DFT results

Task: estimate the GGA-PBEsol result for Sn3Te in P4/mmm, No. 123.
Answer: Drude ħω_p (rms average over x, y and z) 6.743 eV, Drude ħω_p (ab-plane component) 6.486 eV, ħω_p,c 7.230 eV, mean ρ0 × λ over crystal directions 12.81 10⁻¹⁶ Ω m², basal-plane ρλ 13.71 10⁻¹⁶ Ω m² and out-of-plane (c-axis) ρλ product 11.32 10⁻¹⁶ Ω m²

Q: What does r2SCAN meta-GGA give for Ca3PdAg2 in P4/mmm?
A: The Drude ħω_p (rms average over x, y and z) is 5.604 eV, the Drude ħω_p (ab-plane component) is 5.704 eV, the ħω_p,c is 5.397 eV, the mean ρ0 × λ over crystal directions is 12.62 10⁻¹⁶ Ω m², the basal-plane ρλ is 12.00 10⁻¹⁶ Ω m² and the out-of-plane (c-axis) ρλ product is 14.08 10⁻¹⁶ Ω m².

Task: estimate the r2SCAN meta-GGA result for ScNb2Ru3 in P4/mmm, No. 123.
Answer: Drude ħω_p (rms average over x, y and z) 3.837 eV, Drude ħω_p (ab-plane component) 4.378 eV, ħω_p,c 2.412 eV, mean ρ0 × λ over crystal directions 14.50 10⁻¹⁶ Ω m², basal-plane ρλ 11.18 10⁻¹⁶ Ω m² and out-of-plane (c-axis) ρλ product 35.71 10⁻¹⁶ Ω m²

Q: What does GGA-PBEsol give for CaSn2 in Fd-3m, No. 227?
A: The Drude ħω_p (rms average over x, y and z) is 4.290 eV and the mean ρ0 × λ over crystal directions is 25.50 10⁻¹⁶ Ω m².

Q: What does r2SCAN meta-GGA give for Mg4CuZn in I422, No. 97?
A: The Drude ħω_p (rms average over x, y and z) is 6.701 eV, the Drude ħω_p (ab-plane component) is 6.822 eV, the ħω_p,c is 6.451 eV, the mean ρ0 × λ over crystal directions is 11.84 10⁻¹⁶ Ω m², the basal-plane ρλ is 11.49 10⁻¹⁶ Ω m² and the out-of-plane (c-axis) ρλ product is 12.60 10⁻¹⁶ Ω m².

Task: estimate the GGA-PBEsol result for HfZr3N in Pm-3m.
Answer: Drude ħω_p (rms average over x, y and z) 4.554 eV, mean ρ0 × λ over crystal directions 10.08 10⁻¹⁶ Ω m², ν (Hill average) 0.269, polycrystalline longitudinal elastic wave velocity vl 5.471 km s⁻¹, isotropic aggregate VS 3.076 km s⁻¹ and ΘD (elastic) 387.2 K

Q: What does r2SCAN meta-GGA give for HfZrC in Pmn21 (on the lattice of HfTiC) (remark: doubtful: two programs disagree under PBEsol)?
A: The Drude ħω_p (rms average over x, y and z) is 4.473 eV.

Task: estimate the GGA-PBEsol result for Ti2Ru in I4/mmm (remark: doubtful).
Answer: Drude ħω_p (rms average over x, y and z) 4.650 eV

Q: What does GGA-PBEsol give for YCu4Ag in F-43m, No. 216?
A: The Drude ħω_p (rms average over x, y and z) is 3.240 eV, the mean ρ0 × λ over crystal directions is 17.58 10⁻¹⁶ Ω m², the ν (Hill average) is 0.349, the polycrystalline longitudinal elastic wave velocity vl is 4.596 km s⁻¹, the isotropic aggregate VS is 2.215 km s⁻¹ and the ΘD (elastic) is 304.0 K.
As measured, it has a Debye temperature of 294 K (calorimetric, relaxation calorimetry).

Q: What does r2SCAN meta-GGA give for NbGa3 in I4/mmm, No. 139 (+1.6% axial strain along [001] at fixed cross-section) (remark: doubtful)?
A: The Drude ħω_p (rms average over x, y and z) is 2.159 eV and the ħω_p,c is 2.343 eV.

Task: estimate the GGA-PBEsol result for CaLaZn4 in F-43m.
Answer: Drude ħω_p (rms average over x, y and z) 4.203 eV, mean ρ0 × λ over crystal directions 15.48 10⁻¹⁶ Ω m², ν (Hill average) 0.260, polycrystalline longitudinal elastic wave velocity vl 4.113 km s⁻¹, isotropic aggregate VS 2.341 km s⁻¹ and ΘD (elastic) 287.0 K

Q: What does r2SCAN meta-GGA give for BaAg2Ga3 in P6/mmm, No. 191?
A: The Drude ħω_p (rms average over x, y and z) is 5.941 eV, the Drude ħω_p (ab-plane component) is 5.894 eV, the ħω_p,c is 6.035 eV, the mean ρ0 × λ over crystal directions is 13.22 10⁻¹⁶ Ω m², the basal-plane ρλ is 13.22 10⁻¹⁶ Ω m² and the out-of-plane (c-axis) ρλ product is 13.23 10⁻¹⁶ Ω m².

Task: estimate the r2SCAN meta-GGA result for Ru2Rh in C2/c, No. 15 (at the lattice parameters of Ru2Ni) (remark: doubtful).
Answer: Drude ħω_p (rms average over x, y and z) 6.816 eV

Task: estimate the GGA-PBEsol result for Sr4ZnAl in P4/mmm, No. 123 (at the lattice parameters of Ca4ZnAl).
Answer: Drude ħω_p (rms average over x, y and z) 2.972 eV, Drude ħω_p (ab-plane component) 3.420 eV, ħω_p,c 1.762 eV, mean ρ0 × λ over crystal directions 25.72 10⁻¹⁶ Ω m², basal-plane ρλ 19.50 10⁻¹⁶ Ω m² and out-of-plane (c-axis) ρλ product 71.09 10⁻¹⁶ Ω m²

Task: estimate the r2SCAN meta-GGA result for GeSi2C2Sn in P3m1, No. 156 (shear strain of +3.6% between the [1-100] and [11-20] directions) (remark: doubtful).
Answer: Drude ħω_p (rms average over x, y and z) 2.508 eV

Q: What does r2SCAN meta-GGA give for Pt2Au in Fd-3m?
A: The Drude ħω_p (rms average over x, y and z) is 5.729 eV and the mean ρ0 × λ over crystal directions is 10.54 10⁻¹⁶ Ω m².

Q: What does r2SCAN meta-GGA give for GaAl2N2P in P3m1, No. 156 (-2.25% axial strain along [11-20] at fixed cross-section) (remark: doubtful)?
A: The Drude ħω_p (rms average over x, y and z) is 1.727 eV.

Q: What does r2SCAN meta-GGA give for RbSrMg4 in F-43m, No. 216 (at the lattice parameters of BaSrMg4)?
A: The Drude ħω_p (rms average over x, y and z) is 4.150 eV and the mean ρ0 × λ over crystal directions is 16.06 10⁻¹⁶ Ω m².

Task: estimate the GGA-PBEsol result for YSc2Rh3 in P4/mmm.
Answer: Drude ħω_p (rms average over x, y and z) 4.413 eV, Drude ħω_p (ab-plane component) 4.556 eV, ħω_p,c 4.113 eV, mean ρ0 × λ over crystal directions 15.94 10⁻¹⁶ Ω m², basal-plane ρλ 15.19 10⁻¹⁶ Ω m² and out-of-plane (c-axis) ρλ product 17.70 10⁻¹⁶ Ω m²

Task: estimate the r2SCAN meta-GGA result for TaIrCu4 in F-43m, No. 216 (remark: doubtful: two programs disagree under PBEsol).
Answer: Drude ħω_p (rms average over x, y and z) 2.042 eV and mean ρ0 × λ over crystal directions 45.52 10⁻¹⁶ Ω m²

Task: estimate the GGA-PBEsol result for ScHfCo4 in F-43m, No. 216.
Answer: Drude ħω_p (rms average over x, y and z) 3.199 eV, mean ρ0 × λ over crystal directions 10.96 10⁻¹⁶ Ω m², ν (Hill average) 0.299, polycrystalline longitudinal elastic wave velocity vl 5.721 km s⁻¹, isotropic aggregate VS 3.061 km s⁻¹ and ΘD (elastic) 434.8 K

Q: What does GGA-PBEsol give for La3AuCu2 in P4/mmm, No. 123 (at the lattice parameters of La3AuZn2)?
A: The Drude ħω_p (rms average over x, y and z) is 5.003 eV, the Drude ħω_p (ab-plane component) is 5.178 eV, the ħω_p,c is 4.632 eV, the mean ρ0 × λ over crystal directions is 10.47 10⁻¹⁶ Ω m², the basal-plane ρλ is 10.05 10⁻¹⁶ Ω m² and the out-of-plane (c-axis) ρλ product is 11.43 10⁻¹⁶ Ω m².

Q: What does GGA-PBEsol give for MgYRh4 in F-43m?
A: The Drude ħω_p (rms average over x, y and z) is 4.382 eV, the mean ρ0 × λ over crystal directions is 11.58 10⁻¹⁶ Ω m², the ν (Hill average) is 0.320, the polycrystalline longitudinal elastic wave velocity vl is 5.497 km s⁻¹, the isotropic aggregate VS is 2.830 km s⁻¹ and the ΘD (elastic) is 371.0 K.

Task: estimate the GGA-PBEsol result for Pt2InGa in P4/mmm, No. 123.
Answer: Drude ħω_p (rms average over x, y and z) 6.889 eV, Drude ħω_p (ab-plane component) 6.973 eV, ħω_p,c 6.716 eV, mean ρ0 × λ over crystal directions 9.277 10⁻¹⁶ Ω m², basal-plane ρλ 8.784 10⁻¹⁶ Ω m² and out-of-plane (c-axis) ρλ product 10.45 10⁻¹⁶ Ω m²

Task: estimate the r2SCAN meta-GGA result for InGaTe2 in P4/mmm, No. 123 (at p = 1.5 GPa).
Answer: Drude ħω_p (rms average over x, y and z) 6.019 eV, Drude ħω_p (ab-plane component) 6.175 eV, ħω_p,c 5.695 eV, mean ρ0 × λ over crystal directions 13.68 10⁻¹⁶ Ω m², basal-plane ρλ 13.23 10⁻¹⁶ Ω m² and out-of-plane (c-axis) ρλ product 14.69 10⁻¹⁶ Ω m²

Task: estimate the r2SCAN meta-GGA result for Ni2AuGa in P4/mmm, No. 123.
Answer: Drude ħω_p (rms average over x, y and z) 2.531 eV, Drude ħω_p (ab-plane component) 2.282 eV, ħω_p,c 2.968 eV, mean ρ0 × λ over crystal directions 31.24 10⁻¹⁶ Ω m², basal-plane ρλ 35.65 10⁻¹⁶ Ω m² and out-of-plane (c-axis) ρλ product 25.04 10⁻¹⁶ Ω m²

Task: estimate the r2SCAN meta-GGA result for TaAl2 in Cmcm, No. 63 (remark: doubtful).
Answer: Drude ħω_p (rms average over x, y and z) 4.448 eV and mean ρ0 × λ over crystal directions 17.34 10⁻¹⁶ Ω m²

Task: estimate the r2SCAN meta-GGA result for TiWP2 in P-3m1 (remark: doubtful).
Answer: Drude ħω_p (rms average over x, y and z) 3.364 eV, Drude ħω_p (ab-plane component) 3.559 eV and ħω_p,c 2.934 eV

Task: estimate the GGA-PBEsol result for AgInSn in R-3m, No. 166.
Answer: Drude ħω_p (rms average over x, y and z) 7.088 eV, Drude ħω_p (ab-plane component) 6.853 eV, ħω_p,c 7.537 eV, mean ρ0 × λ over crystal directions 10.97 10⁻¹⁶ Ω m², basal-plane ρλ 11.33 10⁻¹⁶ Ω m² and out-of-plane (c-axis) ρλ product 10.30 10⁻¹⁶ Ω m²

Q: What does r2SCAN meta-GGA give for SnCuGe in F-43m, No. 216?
A: The Drude ħω_p (rms average over x, y and z) is 8.855 eV and the mean ρ0 × λ over crystal directions is 7.964 10⁻¹⁶ Ω m².

Task: estimate the GGA-PBEsol result for Cu2AgSn2 in P-3m1, No. 164.
Answer: Drude ħω_p (rms average over x, y and z) 7.280 eV, Drude ħω_p (ab-plane component) 6.671 eV, ħω_p,c 8.365 eV, mean ρ0 × λ over crystal directions 9.992 10⁻¹⁶ Ω m², basal-plane ρλ 11.57 10⁻¹⁶ Ω m² and out-of-plane (c-axis) ρλ product 7.853 10⁻¹⁶ Ω m²

Task: estimate the r2SCAN meta-GGA result for SrIn2 in P4/nmm, No. 129 (remark: doubtful).
Answer: Drude ħω_p (rms average over x, y and z) 3.153 eV, Drude ħω_p (ab-plane component) 3.812 eV, ħω_p,c 0.875 eV and mean ρ0 × λ over crystal directions 39.84 10⁻¹⁶ Ω m²